Computed values

OFR2 predicts that PbTe [P63/mmc] has a cell volume per atom of 34 Å3/atom. Experimentally, PbTe (Fm-3m) has a volume of 33.60 Å³/atom (diffraction).
MACE-MPA-0 (machine-learned potential) predicts that Ga2InSbAs4 [Pmm2] has a cell volume per atom of 28 Å3/atom.
DFT (r2SCAN) gives Zn4HgTe5 [R3m] (under 2 GPa) a cell volume per atom of 29 Å3/atom.
PET-OMAD-S (machine-learned potential) predicts that Li2GaBS4 [I-4] has a cell volume per atom of 17 Å3/atom.